First-principles data

We ran r²SCAN on Si5C3Ge2 (space group R3m) (1.5 GPa) and found that its DOS within ~0.2 eV of EF is 0.157 states/eV per atom.
When FeMg3S8 (space group R-3) is calculated with GGA-PBEsol, the a-axis lattice constant is 8.275 angstrom, the cell parameter along the c axis is 10.20 angstrom, the density ρ is 3.172 g/cm³, the average nearest-neighbor distance is 2.231 angstrom, the shortest Fe nearest-neighbour distance is 2.294 angstrom and the distance from iron to the furthest atom in its first coordination sphere is 2.294 angstrom.
When MnPtTe2 (space group P-3m1) is calculated with LDA (VWN), the DOS within ~0.4 eV of EF is 0.703 states/eV per atom and the largest on-site spin moment is 3.507 μ_B.
In the lab, MnSi (P213) shows an ordered moment of 0.4 μB (B20, for Mn, approximate, helical ordered state). When B20 manganese silicide (space group P213) is calculated with GGA-PBEsol, the DOS within ~0.2 eV of EF is 0.660 states/eV per atom, the DOS spin polarization near EF is -47.25 % and the largest on-site spin moment is 1.021 μ_B.
When GaAl3P2Sb2 (space group P-4m2) (+3% biaxial strain in the (001) plane, other dimensions held) is calculated with PBE0, the calculated bandgap is 2.02 eV.
When Ca2InSb (space group Amm2) is calculated with DFT-LDA, the DOS within ~0.2 eV of EF is 0.671 states/eV per atom, the mean Fermi speed is 3.646 10⁵ m/s, the isotropic shear modulus μ (Hill approximation) is 24.37 GPa, the Hill-averaged Young's modulus is 61.85 GPa, the Poisson's ratio νH in the Hill approximation is 0.269 and the longitudinal acoustic velocity (polycrystalline average) is 4.063 km/s.
When ZrSi5N8 (space group R-3m) is calculated with GFN1-xTB (tight binding), the harmonic mean of the directional hole effective masses is 0.986 m_0, the isotropic shear modulus μ (Hill approximation) is 148.4 GPa, the Hill-averaged Young's modulus is 365.6 GPa, the elastic stiffness coefficient c11 is 426.5 GPa and the elastic stiffness coefficient c12 is 98.67 GPa.
We ran PET-OMat-S (machine-learned potential) on Ca2Hg3Ge (space group R-3m) (+3% uniaxial strain along [11-20]) and found that its average volume per atom is 25.4 Å3/atom.
When RuNiGe2 (space group P4/mmm) (under biaxial strain of +3% in the (001) plane, other dimensions fixed) is calculated with GGA-PBE, the softest optical mode frequency at q = 0 (negative if unstable) is 72.72 cm^-1.
We ran WC on ordered CdS0.5Se0.5 (space group P3m1) and found that its electron band mass is 0.07 m_0.
When CuPt-ordered In0.5Ga0.5As (space group R3m) (under biaxial strain of +3.6% in the (0001) plane, other dimensions fixed) is calculated with GGA-PBEsol (remark: without LO-TO splitting), the highest-frequency Γ mode without LO–TO splitting is 236 cm^-1.
As measured, unstrained NiF2 (rutile with small orthorhombic distortion below TN, P42/mnm) has an ordered moment of 1.96 μB (single crystal, for Ni, 10 K, high-energy nonresonant magnetic x-ray diffraction). We ran GGA-PBE on nickelous fluoride (space group P42/mnm) (cell parameters taken from VF2) and found that its largest on-site spin moment is 1.724 μ_B.
When Ti4H5 (space group P-42m) (-1.5% biaxial strain in the (001) plane) is calculated with GGA-PBE, the average volume per atom is 9.0 Å3/atom.
In the lab, unstrained Cs3Sb2Br9 (P-3m1) shows a volume of 37.80 Å³/atom (diffraction). We ran MACE-MPA-0+D3(BJ) (machine-learned potential) on layered perovskite caesium antimony bromide ([1-100] axis strained uniaxially by +2%) and found that its average volume per atom is 38.3 Å3/atom.
We ran rev-vdW-DF2 on Ge2As2Te5 (space group P-3m1) ((0001) biaxial strain, ε = +1.2%) and found that its strain energy is 2.073 meV/atom and its avg. in-plane stress (+ = tension) is 0.955 GPa.
When unstrained Te (P3121) is measured, the electron mass is 0.08 m_e (density-of-states). We ran GGA-PBE on trigonal tellurium ((0001) biaxial strain, ε = +0.5%) (remark: doubtful: the gap is so narrow that the bands may be inverted) and found that its electron band mass is 0.05 m_0.
We ran GGA-PBEsol on ordered MgSn0.5Si0.5O3 (space group Cm) and found that its isotropic shear modulus μ (Hill approximation) is 45.28 GPa, its Hill-averaged Young's modulus is 117.3 GPa, its Poisson's ratio νH in the Hill approximation is 0.296, its longitudinal acoustic velocity (polycrystalline average) is 6.127 km/s and its aggregate shear-wave velocity VS is 3.300 km/s.
We ran DFT-LDA on Mg4SeTe3 (space group P3m1) (-1.5% biaxial strain in the (0001) plane, other dimensions held) and found that its softest optical mode frequency at q = 0 (negative if unstable) is 26.31 cm^-1 and its mean clamped-ion dielectric constant is 5.495.
When In2AlSb3 (space group C2221) is calculated with HSE (remark: doubtful: it includes the strain energy of another functional's geometry), the total energy with respect to the I-4m2-ordered phase is -4.980 meV/atom.
When a sheet of Bi5SbSeTe8 (+2% equibiaxial in-plane strain) is calculated with GGA-PBEsol, the conduction band minimum below the vacuum level is 4.82 eV.
We ran LAK on PdCo2NiSi8 (space group C2/m) (remark: doubtful: it includes the strain energy of another functional's geometry) and found that its ΔEf is -0.14 eV per atom.
We ran MACE-MPA-0 (machine-learned potential) on HfGeSiN4 (space group Pm) and found that its isotropic shear modulus μ (Hill approximation) is 29.42 GPa, its Hill-averaged Young's modulus is 82.61 GPa, its Poisson's ratio νH in the Hill approximation is 0.404, its longitudinal acoustic velocity (polycrystalline average) is 5.518 km/s, its aggregate shear-wave velocity VS is 2.214 km/s and its Debye temperature from elastic wave velocities is 315.5 K.
When Ga3AlN3P (space group P3m1) is calculated with PET-MAD-S 1.6 (machine-learned potential), the isotropic shear modulus μ (Hill approximation) is 73.27 GPa, the Hill-averaged Young's modulus is 187.9 GPa, the elastic stiffness coefficient c11 is 228.6 GPa, the elastic stiffness coefficient c12 is 93.06 GPa, the elastic stiffness coefficient c13 is 86.21 GPa and the elastic stiffness coefficient c33 is 316.2 GPa.
When LiInOTe (space group Pmm2) (under biaxial strain of +1.6% in the (001) plane, other dimensions fixed) is calculated with DFT-LDA, the average nearest-neighbor distance is 2.281 angstrom, the shortest O nearest-neighbour distance is 2.125 angstrom and the distance from oxygen to the furthest atom in its first coordination sphere is 2.132 angstrom.